How well do first-principles methods describe Pd5In3 (Pbam)?

Volume. In the lab it is 16.35 Å³/atom (diffraction). Calculations give 16.72 Å³/atom with DFT (r2SCAN), 17.24 Å³/atom with PET-OMat-S (machine-learned potential) and 17.24 Å³/atom with DFT (PBE).